DFT results

La₂NiAl₇ (space group I4₁md, #109)
functional: DFT-PBE
heat of formation: -0.50 eV per atom

bcc ruthenium
functional: GFN1-xTB (tight binding)
V/N: 15.2 A^3/atom
observed: Ru (P63/mmc): volume 13.57 Å³/atom (diffraction)

Ta₆PtAl (space group P-4m2, #115)
functional: DFT-PBEsol
V/N: 17.0 A^3/atom

InGaAsSb (space group Pmm2)
functional: DFT (LDA)
G_VRH: 29.71 GPa
E_Hill: 75.88 GPa
Poisson's ratio νH in the Hill approximation: 0.277
HV (empirical estimate): 4.486 GPa
polycrystalline longitudinal sound velocity: 4.108 km s⁻¹
polycrystalline shear wave velocity: 2.281 km s⁻¹

SrMgCuAs₂ (space group P3m1, #156)
functional: DFT-PBE
remark: without LO-TO splitting
maximum zone-center phonon frequency (no LO-TO splitting): 309 cm⁻¹

Ag₃In₄Bi (space group Pm, #6)
functional: DFT-PBE
heat of formation: 0.03 eV per atom

Ga₃PAs₂ (space group Imm2, #44)
functional: SevenNet-l3i5 (machine-learned potential)
remark: without LO-TO splitting
maximum zone-center phonon frequency (no LO-TO splitting): 331 cm⁻¹

TaNbB₂ (space group Amm2, #38), strained +2.25% in shear between [001] and [100]
functional: DFT-PBE
density of states within about 0.2 eV of the Fermi energy: 0.220 states/eV per atom
mean Fermi speed: 6.077 10⁵ m/s

InNaO (space group P-42m)
functional: DFT-PBE
remark: doubtful: it includes the strain energy of another functional's geometry
heat of formation: -0.69 eV per atom

CdMg₂ZnS₃Se (space group Cm, #8), +2.4% (001) biaxial strain
functional: GW (G0W0@PBE)
calculated minimum vertical band gap: 3.061 eV

FeCo₂NiSi₈ (space group P4/mmm, #123), under an applied pressure of 4 GPa
functional: MACE-MPA-0 (machine-learned potential)
V/N: 12.8 A^3/atom

LiO₄Br, 2D slab, constrained to the LiO₄I lattice
functional: PBE+D3(BJ)
electron affinity χ: 4.99 eV